Calculated properties

formula & symmetry & case & method & remark & result & experimental value \\
\hline
C10H6S2 & No. 2 & at p = 1 GPa & HSE06+D3 & - & conduction-band effective mass 1.35 mₑ & - \\
Co3PtPdNi7 & Pmmm & - & PBEsol+SOC & - & D(E) averaged from about 0.4 eV below to about 0.4 eV above E_F 1.404 states/eV per atom; maximum local spin moment 1.717 μB; max. abs. orbital moment on a single atom 0.105 μB & - \\
Ga5Mn2 & No. 127 & -4.5% (001) biaxial strain & r2SCAN & - & magnetization M 0.7 Bohr magnetons per atom & unstrained Ga5Mn2 (P4/mbm): saturation moment per atom = 0.3871 μB (magnetisation measurement) \\
LuScSi & No. 139 & -3% (001) biaxial strain & r2SCAN & doubtful & strain energy E_s 22.97 meV/atom & - \\
La2NiS4 & No. 69 & - & PBEsol & - & volume per atom 20 A^3/atom & - \\
bcc argon & - & at p = 4 GPa & rVV10 & - & volume per atom 26 A^3/atom & - \\
lead(II) molybdate (PbMoO4) & No. 88 & at p = 16 GPa & HSE06+BSE & - & binding energy of the lowest zero-momentum exciton 0.385 eV; E_opt (first bright exciton) 2.729 eV; refractive index at 589 nm including excitonic effects 2.867 & PbMoO4 (I41/a) at ambient pressure: refractive index = 2.26 (at 633 nm) \\
FNa2S2V & No. 12 & +1.12% [010]/[100] shear strain & r2SCAN & - & magnetization M 0.0 Bohr magnetons per atom & - \\
Rh & R-3m & at 3 GPa & r2SCAN & - & D(E) averaged from about 0.2 eV below to about 0.2 eV above E_F 1.463 states/eV per atom; average electron speed at the Fermi level 4.159 10⁵ m/s & - \\
C3Hf4Si & No. 194 & - & PET-OMAD-S (machine-learned potential) & - & modulus of rigidity (Hill average) 126.2 GPa; isotropic Young's modulus in the Voigt–Reuss–Hill (VRH) scheme 309.2 GPa; elastic constant C11 335.2 GPa; elastic constant C12 103.6 GPa; elastic constant C13 121.5 GPa; elastic constant C33 322.1 GPa & - \\
La2Pt8NiPd & P6/mmm & +2% biaxial strain in the (10-10) plane & PBEsol & - & volume per atom 18 A^3/atom & - \\
FeGaNi2 & No. 123 & at p = 2.5 GPa & HSEsol & - & calculated E_gap 0.0 eV & - \\